First-principles data

We ran r²SCAN+D4 on the (001) alpha-cristobalite silicon dioxide surface (12.4 Å thick film) and found that its VBM depth below vacuum is 8.47 eV. In experiments on SiO2 (amorphous), the ionisation energy is 9.4 eV. When the (100) facet of hafnium titanate (HfTiO4) in I-4m2 (5.8 Å thick film) is calculated with HSEsol, the VBM depth below vacuum is 7.73 eV. We ran HSE06@PBE on a two-dimensional crystal of indium monosulfide (InS) in P6_3/mmc (1 ML) and found that its VBM depth below vacuum is 6.87 eV. We ran DFT-PBE on the (11-20) PbSeSnTe surface in R3m (6.6 Å thick film) and found that its VBM depth below vacuum is 4.35 eV. When a two-dimensional crystal of platinum(IV) sulfide (PtS2) in P-3m1 (thickness of 2 layers) is calculated with DFT-HSE06, the VBM depth below vacuum is 5.97 eV. When a two-dimensional crystal of zirconium tin sulfide ZrSn3S8 in C2/m (thickness of 2 layers) is calculated with r²SCAN+D3(BJ), the VBM depth below vacuum is 6.92 eV. We ran PBE0@PBE on a two-dimensional crystal of tungsten molybdenum oxide WMoO6 in Pm (thickness of 2 layers) (remark: doubtful) and found that its VBM depth below vacuum is 10.27 eV. We ran PBE+D3(BJ) on the (10-11) facet of brizziite (sodium antimonate) (13.5 Å thick film) and found that its VBM depth below vacuum is 6.31 eV. When the (001) facet of bismuth selenochloride (BiSeCl) in Pnma (11.2 Å thick film) is calculated with AM05, the VBM depth below vacuum is 5.84 eV. When the (010) surface of In3PAsSb in Cm (4.4 Å film) is calculated with DFT-PBEsol, the VBM depth below vacuum is 5.08 eV. When the (010) facet of potassium hydrogen sulfide (KHS) in P2_1/m (9.7 Å thick film) is calculated with DFT-HSE06, the VBM depth below vacuum is 5.69 eV. We ran DFT-r2SCAN on the (11-20) Cd2HgS2Se surface in P3m1 (4.3 Å thick film) and found that its VBM depth below vacuum is 6.01 eV. We ran DFT-PBE on the (10-11) rhombohedral aluminium carbide surface in R-3m (14.4 Å thick film) and found that its VBM depth below vacuum is 4.28 eV. When a sheet of BAs in P63/mmc (2 layers) is calculated with rev-vdW-DF2, the VBM depth below vacuum is 5.15 eV. We ran DFT-r2SCAN on the (11-20) facet of indium aluminum oxide InAlO3 in R3c (10.4 Å thick film) and found that its VBM depth below vacuum is 6.83 eV. When C substituting for N in a sheet of BN (1 in 16) is calculated with DFT-PBE, the VBM depth below vacuum is 5.52 eV. We ran DFT-r2SCAN on a (100) film of GaAlO3 (about 12 Å thick (on the ordered crystal's own axes), with In for the outermost Al) and found that its VBM depth below vacuum is 6.91 eV. When the (001) facet of indium(I) chloride (InCl) in Cmcm (6.8 Å thick film) is calculated with DFT-r2SCAN, the VBM depth below vacuum is 5.39 eV. We ran r²SCAN+rVV10 on a two-dimensional crystal of tungsten molybdenum telluride WMoTe4 in Cm (thickness of 2 layers) (remark: doubtful) and found that its VBM depth below vacuum is 4.99 eV. When a two-dimensional crystal of α-germanium monoselenide in Pnma (1 ML) is calculated with DFT (LDA), the VBM depth below vacuum is 4.38 eV. When GeSe (orthorhombic (GeS-type, Pnma)) is measured, the ionisation energy is 5.47 eV (photoemission). We ran DFT-PBE on the (110) facet of stannic oxide (SnO2) in I-42d (8.3 Å thick film) and found that its VBM depth below vacuum is 8.02 eV. In the lab, SnO2 (P42/mnm) shows an ionisation energy of 7.9 eV (valence band maximum relative to vacuum). When the (11-20) surface of GaAlNP in P3m1 (5.2 Å film) is calculated with DFT-HSE06, the VBM depth below vacuum is 5.86 eV. When a two-dimensional crystal of indium gallium selenide In3GaSe4 in Cm (1 ML) is calculated with PBE+D3(BJ) (remark: doubtful), the VBM depth below vacuum is 6.00 eV. When a sheet of Bi2Te2S in R-3m (1 layer) is calculated with PBE+D3(BJ), the VBM depth below vacuum is 5.37 eV. We ran DFT-r2SCAN on a two-dimensional crystal of S2Sb2SnTe2 in R3m (thickness of 2 layers) (remark: doubtful) and found that its VBM depth below vacuum is 4.26 eV. We ran HSE06+D3(BJ) on the (11-20) surface of ZnHgSTe in P3m1 (8.6 Å film) and found that its VBM depth below vacuum is 6.08 eV. We ran DFT-PBE on the (110) surface of zinc-blende GaN in F-43m (4.8 Å film) and found that its VBM depth below vacuum is 5.54 eV. Experiment gives GaN (P63mc) an ionisation energy of 7.5 eV (p-type; sum of electron affinity and band gap). When a two-dimensional crystal of Bi2Pb3Sb4Te12 is calculated with PW91, the VBM depth below vacuum is 5.23 eV. We ran WC on a neutral selenium-site vacancy (V_Se) in a sheet of tungsten diselenide (WSe2) (calculated in a cell of 36 atoms) and found that its VBM depth below vacuum is 5.31 eV. When a two-dimensional crystal of BiI2S2Sb in Pmn2_1 (1 ML) is calculated with PBE+D4, the VBM depth below vacuum is 5.55 eV. We ran DFT-HSE06 on the (11-20) Hg2MgSTe2 surface in P3m1 (8.9 Å thick film) and found that its VBM depth below vacuum is 5.90 eV. We ran HSE06@PBE on the (010) Sr2PbO4-type cadmium orthostannate surface (14.9 Å thick film) and found that its VBM depth below vacuum is 7.14 eV.